Rb3BS3 (P21/c): theory against experiment

Volume
- calculated, r²SCAN+rVV10: 29.04 Å³/atom
- calculated, r²SCAN: 30.21 Å³/atom
- measured: 29.69 Å³/atom (diffraction)